Calculated properties

Formula & Symmetry & Theory & Calculated energy band gap [eV] & expt. \\
\hline
PdSe2 & C2/c & DFT-HSE06 & 0.70 & PdSe2 (Pbca): band gap = 0.4 eV (thermal gap) \\
YSbTe$_4$ & P4/nmm, tetragonal & r2SCAN+rVV10 & 0.00 & - \\
LiMgTaO3 & Cm & r2SCAN+rVV10 & 0.00 & - \\
LaMnSbO & P4/nmm, tetragonal & DFT-HSE06 & 1.22 & - \\
Li2SiP2 & Fdd2 & DFT-r2SCAN & 2.15 & - \\
Ag2MgSiTe4 & I-42m & DFT-HSE06 & 1.43 & - \\
Al$_7$B$_{18}$ & R-3m, rhombohedral & DFT-r2SCAN & 0.00 & - \\
WMoTe$_2$Se$_2$ & P-6m2, hexagonal & rev-vdW-DF2 & 0.75 & - \\
Tl$_2$ZnTe$_2$ & Ibam, orthorhombic & DFT-HSE06 & 0.97 & - \\
ZnI & P6$_3$/mmc, hexagonal & HSE06+D3 & 2.58 & - \\
TlScS2 & R-3m & DFT-HSE06 & 1.28 & TlScS2 (P63/mmc): band gap = 1.51 eV (optical) \\
ordered Ge$_{0.75}$Si$_{0.25}$O$_2$ & Immm, orthorhombic & DD-RSH-CAM with spin-orbit coupling & 5.98 & - \\